Simulation summary

We ran DFT-PBE on C2 Nb1 V1 in P6̄m2, no. 187 (ε_biax = -3% in the (0001) plane) and found that its electronic DOS in a window of about ±0.2 eV centered on the Fermi energy is 0.774 states/eV per atom, its average v_F is 3.020 10⁵ m/s, its spin polarisation in the vicinity of the Fermi level is 0.35 %, its max. atomic spin moment m_s is 0.437 Bohr magnetons, its ΔE vs. the undeformed cell is 37.90 meV/atom and its half-trace of the in-plane stress tensor (compression negative) is -19.03 GPa. Experimentally, YTaO4 (C2/c) has a band gap of 5.0 eV (transmittance). When YTaO4 in P-4m2 is calculated with PBE0@PBE, the computed smallest direct gap is 5.489 eV. We ran DFT-PBEsol on Al6 N5 P1 in P3m1, no. 156 and found that its mass density is 3.097 g/cc, its nearest-neighbor distance averaged over all atoms is 1.932 Å, its unit-cell parameter a is 3.204 Å, its c is 15.86 Å and its average distance from the Al site to the atoms in its nearest-neighbour shell is 1.923 Å. We ran MACE-MPA-0 (machine-learned potential) on Ni1 Si4 Ti1 in R3̄m, no. 166 (uniaxial [112̄0] strain of -0.5%) and found that its atomic volume is 14.7 Å³/atom. In the lab, PdTe (P63/mmc) shows a formation enthalpy of -9 kcal/mol (298 K). When kotulskite (PdTe) in P63/mmc is calculated with PET-MAD-S 1.6 (machine-learned potential), the ΔE_f is -0.36 eV per atom. We ran DFT-PBEsol on Al2 In2 P3 Sb1 in Amm2, no. 38 and found that its ΔE_f is -0.25 eV per atom. When Re1 S4 V1 in P3̄m1, no. 164 (ε_biax = +1.5% in the (0001) plane) is calculated with PBE+D3(BJ), the lattice strain Δd/d_0 of the (0001) planes is -0.726 %. We ran SevenNet-0+D3(BJ) (machine-learned potential) on Hf2 O6 Ti1 in P3̄m1, no. 164 and found that its atomic volume is 10.2 Å³/atom. We ran DFT-PBE on Al3 La2 O9 Y1 in Cmmm, no. 65 (ε_biax = -0.8% in the (001) plane) and found that its maximum first-shell bond length around aluminum is 1.904 Å and its lattice strain Δd/d_0 of the (001) planes is 0.596 %. We ran DFT-PBEsol on Co5Pt2Cu in P3m1 (+1% biaxial strain in the (0001) plane) and found that its lattice strain Δd/d_0 of the (0001) planes is -0.717 %. When Ga1 P4 Y3 in Pm3̄m, no. 221 (fixed Y₃InP₄ cell) is calculated with DFT (r2SCAN), the longitudinal sound speed in the polycrystalline material is 5.701 km/s, the polycrystalline transverse sound velocity is 3.270 km/s and the Θ_D (elastic) is 381.8 K. We ran HSE06@PBE on O1 Os1 Sn1 in Pmn2₁, no. 31 (remark: doubtful: the step to a band edge, which was taken from another method's bands, may not hold here) and found that its computed energy gap is 1.32 eV. When C1 Sn3 in P3m1, no. 156 is calculated with DFT-PBE, the atomic volume is 24.3 Å³/atom. When Bi1 S1 Sb1 Te2 in R3m, no. 160 ((0001) biaxial strain, ε_∥ = +2.4%, ε_⊥ = 0) is calculated with DFT (LDA), the electron band mass is 0.33 mₑ. We ran DFT-PBEsol on hcp Cu in P63/mmc (remark: without LO-TO splitting) and found that its maximum zone-center phonon frequency (no LO-TO splitting) is 259 1/cm. When a sheet of Sn2TiS3Se3 is calculated with DFT-PBE (remark: doubtful), the E_vac − E_VBM is 5.88 eV. When C1 Ge7 in P3m1, no. 156 is calculated with DFT-PBEsol, the mass density is 5.388 g/cc, the nearest-neighbor distance averaged over all atoms is 2.275 Å, the unit-cell parameter a is 3.828 Å, the c is 12.64 Å and the mean C-site bond distance (CN = 4) is 2.205 Å. We ran DFT (LDA) on Hg3 S1 Se1 Te1 in P3m1, no. 156 and found that its atomic volume is 28.8 Å³/atom. We ran MACE-MPA-0 (machine-learned potential) on In3 O6 Sc1 in R3, no. 146 (uniaxial [0001] strain of -3%) and found that its atomic volume is 12.7 Å³/atom. When ordered Sn₀.₂₅Ge₀.₁₂₅Si₀.₆₂₅ in Cm, no. 8 is calculated with LAK (remark: doubtful: the gap is so narrow that the bands may be inverted), the electron band mass is 0.29 mₑ. We ran DFT (r2SCAN) on Al2 As2 Sc2 Ta1 V1 in Pm, no. 6 (under 6 GPa) and found that its computed energy gap is 0.00 eV. When Ag1 Au2 Sn1 in P6̄m2, no. 187 ((0001) biaxial strain, ε_∥ = +2%, ε_⊥ = 0) is calculated with LAK, the electronic DOS in a window of about ±0.2 eV centered on the Fermi energy is 0.495 states/eV per atom. We ran PET-OMat-S (machine-learned potential) on CrRu2Si in Fm-3m (remark: not the ground state) and found that its ΔE_f is -0.40 eV per atom. We ran DFT-PBEsol on Hf3 O8 Si1 in P2/m, no. 10 and found that its atomic volume is 11.2 Å³/atom. When Co1 Ni1 Si2 in Pmm2, no. 25 (uniaxial [001] strain of -1%) is calculated with DFT-PBEsol, the electronic DOS in a window of about ±0.2 eV centered on the Fermi energy is 0.402 states/eV per atom, the average v_F is 3.712 10⁵ m/s, the spin polarisation in the vicinity of the Fermi level is -22.36 %, the max. atomic spin moment m_s is 0.277 Bohr magnetons, the ΔE vs. the undeformed cell is 1.260 meV/atom and the σ (uniaxial, tension positive) is -3.575 GPa. When Al3 P2 Sb1 in P3m1, no. 156 is calculated with DFT-PBE, the ΔE_f is -0.40 eV per atom. When B2 Fe1 Ni1 in I4̄m2, no. 119 (ε_biax = -3% in the (110) plane) is calculated with DFT-PBEsol, the lattice strain Δd/d_0 of the (110) planes is 2.423 %. We ran PET-OMat-S (machine-learned potential) on MnFe3 in Cmmm and found that its ΔE_f is 0.03 eV per atom. When L12 Cu₃Au (fixed Co₃Au cell) is calculated with DFT (LDA), the electronic DOS in a window of about ±0.2 eV centered on the Fermi energy is 0.262 states/eV per atom and the average v_F is 8.718 10⁵ m/s. We ran PW91 on PtCu3 in Pm-3m (remark: doubtful) and found that its average v_F is 5.915 10⁵ m/s. When Au5 Ba1 in P6/mmm, no. 191 (+4.5% [11̄00] uniaxial strain, lateral dimensions fixed) is calculated with rSCAN (remark: doubtful: the k-mesh, or the interpolation on it, may be too coarse), the electronic DOS in a window of about ±0.2 eV centered on the Fermi energy is 0.445 states/eV per atom. Measurements on Ni (Fm-3m) find a volume of 10.94 Å³/atom (293 K, diffraction). When nickel (Ni) in Fm3̄m, no. 225 is calculated with DFT-PBEsol, the atomic volume is 10.4 Å³/atom.